DFT results

| compound | space group | case | functional | remark | result | observed |
|---|---|---|---|---|---|---|
| tetragonal Hf2CoIn | P4/mmm | - | r²SCAN | - | magnetic moment 0.34 μB/atom | - |
| monoclinic YScGe2O7 | C2 | - | MACE-MPA-0+D3(BJ) (machine-learned potential) | - | shear modulus (Hill average) 42.10 GPa; Young's modulus (Hill average) 114.0 GPa; Poisson's ratio (Hill average) 0.354; longitudinal speed of sound in a polycrystal 6.479 km/s; transverse speed of sound in a polycrystal 3.077 km/s; elastic Debye temperature 435.2 K | - |
| YAgSSe | P21 | - | MACE-MPA-0 (machine-learned potential) | without LO-TO splitting | highest zone-center phonon 261 cm-1 | - |
| CoAg7 | Fm-3m | on the lattice of CoPd7 | GGA-PBEsol | - | elastic constant C44 97.64 GPa; largest spin moment on one atom 1.291 μB; Poisson's ratio (Hill average) 0.375; longitudinal speed of sound in a polycrystal 5.102 km/s; transverse speed of sound in a polycrystal 2.279 km/s; elastic Debye temperature 316.3 K | - |
| Co2Ge | Pnma | spins ferromagnetic | r²SCAN | - | density of states within about 0.4 eV of the Fermi level 0.766 states/eV per atom; spin polarisation near the Fermi level -44.57 %; largest spin moment on one atom 1.196 μB | - |
| C15 CaPd2 | Fd-3m | - | MACE-MPA-0 (machine-learned potential) | without LO-TO splitting | highest zone-center phonon 220 cm-1 | - |
| monoclinic Nb2SnSe6 | C2/m | - | r²SCAN+rVV10 | - | volume 24.1 Å³/atom | - |
| rhombohedral antimony trisulfide | R-3c | - | GGA-PBEsol | doubtful: it relaxed to a cell whose proportions differ from the given one's by over 8% | onset of strong absorption (10 per μm) 1.267 eV; reflectance at 589 nm 50.85 %; refractive index at 589 nm 4.661; extinction coefficient at 589 nm 2.427; refractive index at 193 nm 1.282; extinction coefficient at 193 nm 1.789 | Sb2S3 (amorphous): refractive index = 2.943 (at 800 nm, ellipsometry) |
| rhombohedral EuGe2P2 | R-3m | - | rev-vdW-DF2 | - | volume 21.4 Å³/atom | - |
| trigonal Nb3CrAl2C2 | P3m1 | - | SevenNet-0 (machine-learned potential) | - | shear modulus (Hill average) 56.35 GPa; Young's modulus (Hill average) 152.4 GPa; elastic constant C11 239.7 GPa; elastic constant C12 138.9 GPa; elastic constant C13 132.4 GPa; elastic constant C33 261.3 GPa | - |
| hexagonal W2MoSe6 | P-6m2 | - | GFN1-xTB (tight binding) | doubtful: it relaxed to a cell whose proportions differ from the given one's by over 8% | volume 19.7 Å³/atom | - |
| monoclinic AgMnInTe3 | Cm | FM configuration | GGA-PBEsol | - | largest spin moment on one atom 4.131 μB | - |
| cubic CsVN2 | Fd-3m | [110] axis strained uniaxially by -0.5% | LDA | - | theoretical smallest direct gap 0.545 eV | - |
| Mo2Hf2C3 | R3m | - | GGA-PBEsol | - | formation energy -0.49 eV/atom | - |
| tetragonal TiNi2Pd | P4/mmm | - | SevenNet-0 (machine-learned potential) | doubtful: it relaxed to a cell whose proportions differ from the given one's by over 8% | shear modulus (Hill average) 58.23 GPa; Young's modulus (Hill average) 157.5 GPa; elastic constant C11 242.4 GPa; elastic constant C12 142.1 GPa; elastic constant C13 155.2 GPa; elastic constant C33 214.5 GPa | - |
| orthorhombic BaZn2Si2O7 | Cmcm | +3% shear deformation between [100] and [001] | r²SCAN | - | electron effective mass 0.42 m_e | - |
| Zr6AgAu | Pm-3 | - | PET-MAD-S 1.6 (machine-learned potential) | - | bulk modulus 101 GPa | - |
| tetragonal Y2Sn | P4/nmm | - | HSE | - | formation energy -0.76 eV/atom | - |
| rhombohedral sodium indate | R-3m | - | r²SCAN0 | - | theoretical smallest direct gap 4.798 eV | band gap = 3.85 eV (powder, diffuse reflectance) |
| triclinic C8H9ClN2O3 | P-1 | - | r²SCAN+D3(BJ) | doubtful | hole mass (harmonic mean over directions) 4.096 m_e | - |
| monoclinic NaAuTe2 | C2/m | - | GGA-PBEsol | - | density of states within about 0.2 eV of the Fermi level 0.184 states/eV per atom; mean Fermi velocity 8.374 10⁵ m/s | - |
| orthorhombic Fe2Mn3Pt2Ni | Amm2 | - | PBEsol+DMFT | - | largest lasting moment of a d shell in the paramagnet 3.190 μB; largest instantaneous moment of a d shell 3.447 μB | - |
| monoclinic C5FeO5 | C2/c | under biaxial strain of +2% in the (001) plane | r²SCAN+D3(BJ) | doubtful: two programs disagree under rVV10 | hole mass (harmonic mean over directions) 6.936 m_e | - |
| tetragonal U2Cu2In | P4/mbm | - | LDA | not the ground state | magnetic moment 1.07 μB/atom | - |
| Na2PtO3 | C2/m | - | HSE | - | theoretical band gap 3.11 eV | - |
| trigonal Sb3Ga3N5As | P3m1 | pressurized to 1 GPa | rev-vdW-DF2 | - | theoretical band gap 0.00 eV | - |
| orthorhombic Cs2TlPO4 | Imm2 | - | GGA-PBEsol | - | electron effective mass 0.87 m_e | - |
| monoclinic Cu2ZnSiS2Te2 | C2 | - | HSE12s | - | theoretical band gap 1.92 eV | - |
| orthorhombic W3C2 | Cmcm | - | GGA-PBEsol | without LO-TO splitting | highest zone-center phonon 749 cm-1 | - |
| PbTl2Se2O8 | R-3m | - | SevenNet-0 (machine-learned potential) | - | lowest optical phonon at the zone centre (negative if imaginary) -29.40 cm⁻¹ | - |
| trigonal ordered Nb0.5Ta0.5Co5 | P312 | pressurized to 1.5 GPa | r²SCAN | - | magnetic moment 1.13 μB/atom | - |
| rhombohedral AgNi8In3 | R3m | pressurized to 10 GPa | r²SCAN | - | change in volume -5.309 % | - |